Computed values

When ordered Sn0.5Si0.5C in P6_3mc, hexagonal is calculated with PBE+D3, the volume per atom is 13 Å³/atom.

When Ag3Br2Cl2Cu in R-3m, rhombohedral is calculated with GFN1-xTB (tight binding) (remark: without LO-TO splitting), the maximum zone-center phonon frequency (no LO-TO splitting) is 235 cm⁻¹.

When CNZr2 in R-3m, rhombohedral (at the lattice parameters of Zr2NO) is calculated with GGA-PBEsol, the DOS within ~0.2 eV of EF is 0.242 states/eV per atom and the mean Fermi velocity ⟨vF⟩ is 8.362 10⁵ m/s.

We ran rev-vdW-DF2 on TlSbPF in R3m and found that its volume per atom is 24 Å³/atom.

We ran r²SCAN on NbO6Pb2Zr in P4mm, tetragonal and found that its volume per atom is 14 Å³/atom.

When ordered Sn0.5Ge0.5O2 in Cmmm, orthorhombic (strained +1.5% in shear between [010] and [001]) is calculated with GLLB-SC, the computed Eg^dir is 2.418 eV.

When ordered Mg0.2Cd0.8S0.8Se0.2 in I-4m2, tetragonal is calculated with LDA, the electron band mass is 0.13 m_e.

When PbSeSnTe in P4/mmm, tetragonal ((001) biaxial strain, ε∥ = +3.6%, ε⊥ = 0) is calculated with GGA-PBE, the computed band gap Eg is 0.0 eV.

When PtS2 in P-3m1, trigonal (+2% isotropic strain within the (0001) plane) is calculated with GFN1-xTB (tight binding), the volume per atom is 16 Å³/atom. Experimentally, unstrained PtS2 (P-3m1) has a volume of 18.26 Å³/atom (diffraction).

We ran MACE-MPA-0 (machine-learned potential) on AsFeMoP in P3m1, trigonal and found that its elastic stiffness coefficient c44 is 168.4 GPa, its VRH Poisson's ratio is 0.287, its longitudinal wave velocity of the polycrystalline aggregate is 6.345 km/s, its transverse wave speed cT in a polycrystalline solid is 3.469 km/s and its Debye temperature derived from elastic moduli is 478.6 K.

We ran SevenNet-0 (machine-learned potential) on LuO7ScSi2 in C2/c, monoclinic (ordered, space group C2, 33% unlike pairs) and found that its bulk elastic modulus is 152 GPa.

When tetrataenite (FeNi) is calculated with GGA-PBE, the DOS within ~0.2 eV of EF is 0.633 states/eV per atom, the mean Fermi velocity ⟨vF⟩ is 4.525 10⁵ m/s, the spin polarization near EF is -46.90 % and the largest on-site spin moment is 2.653 μB. As measured, FeNi (alloy, Fm-3m) has an ordered moment of 2.6 μB (for Fe, neutron diffuse scattering).

We ran PBE+D3(BJ) on Mo2S8SnV in P-6m2, hexagonal and found that its mass density is 4.707 g/cm3, its average nearest-neighbor distance ⟨dNN⟩ is 2.435 Å, its lattice constant a is 3.262 Å, its c is 23.67 Å and its ⟨d⟩ from the Sn site to its 6 NNs is 2.515 Å.

We ran GGA-PBE on HfMoSi in Pnma, orthorhombic (remark: doubtful: it includes the strain energy of another functional's geometry) and found that its formation energy from the elements is -0.7 eV per atom.

When NaCl-type AgCl (-1.5% strain applied along the [110] axis) is calculated with GFN1-xTB (tight binding), the computed Eg^dir is 3.123 eV. As measured, unstrained AgCl (Fm-3m) has a smallest direct gap of 5.1 eV (roughly, at an unstated temperature, from the absorption edge).

When CrS4V in Imma, orthorhombic (at 2 gigapascals) is calculated with GGA-PBE, the computed band gap Eg is 0.0 eV.

We ran WC on CsCl-type CuPd (remark: doubtful) and found that its DOS within ~0.2 eV of EF is 0.681 states/eV per atom.

When CaCdMnO4 in I4mm, tetragonal is calculated with GGA-PBEsol, the formation energy from the elements is -1.9 eV per atom.

We ran GGA-PBE on stannite Cu2FeS4Sn (+4.5% strain applied along the [110] axis) and found that its DOS within ~0.2 eV of EF is 0.338 states/eV per atom, its spin polarization near EF is -58.43 %, its largest on-site spin moment is 3.072 μB, its strain energy is 9.238 meV/atom and its uniaxial tensile stress (negative in compression) is 3.285 GPa.

We ran PET-OMat-S (machine-learned potential) on GeNi4S8 in F-43m, cubic and found that its bulk elastic modulus is 59 GPa.

We ran HSE06@PBE on HgZnS2 in P3m1 and found that its computed Eg^dir is 1.304 eV.

We ran rev-vdW-DF2 on PtSe4W in P2/m, monoclinic (at 4 gigapascals) and found that its longest Se–neighbour distance in the first coordination sphere is 2.573 Å and its relative change in volume ΔV/V0 is -6.932 %.

When Au2CuCl3 in P-3m1 is calculated with GGA-PBEsol (remark: doubtful), the DOS within ~0.2 eV of EF is 0.203 states/eV per atom.

We ran GFN1-xTB (tight binding) on Si5Sn in C2/m, monoclinic and found that its minimum optical phonon frequency ω_min at the Γ point (imaginary modes negative) is 34.12 cm⁻¹.

We ran GGA-PBEsol on ordered W0.5Mo0.5O3 in P4mm, tetragonal and found that its formation energy from the elements is -2.1 eV per atom.

We ran PET-OMat-S (machine-learned potential) on ordered In0.5Al0.25Ga0.25Sb in Pm, monoclinic and found that its formation energy from the elements is -0.1 eV per atom.

When C2SiW in P6_3mc, hexagonal is calculated with PET-OMat-S (machine-learned potential), the volume per atom is 12 Å³/atom.

We ran AM05 on O6SnSr2Ti in Fm-3m, cubic and found that its formation energy from the elements is -2.8 eV per atom.

We ran BLYP on S8SnTi3 in P-4, tetragonal (at the lattice parameters of SnTi3Se8) (remark: doubtful: it relaxed to a cell whose proportions differ from the given one's by over 8%) and found that its hole eff. mass (directional harmonic avg.) is 2.512 m_e.

When CsMnSb in P4/nmm, tetragonal is calculated with PBE+U, the magnetic moment is 0.0 Bohr magnetons per atom.

When a 2D form of CdF2 is calculated with GGA-PBE (remark: without LO-TO splitting), the maximum zone-center phonon frequency (no LO-TO splitting) is 306 cm⁻¹.

We ran SevenNet-l3i5 (machine-learned potential) on ordered Cd0.2Hg0.8Se in Imm2, orthorhombic and found that its formation energy from the elements is -0.3 eV per atom.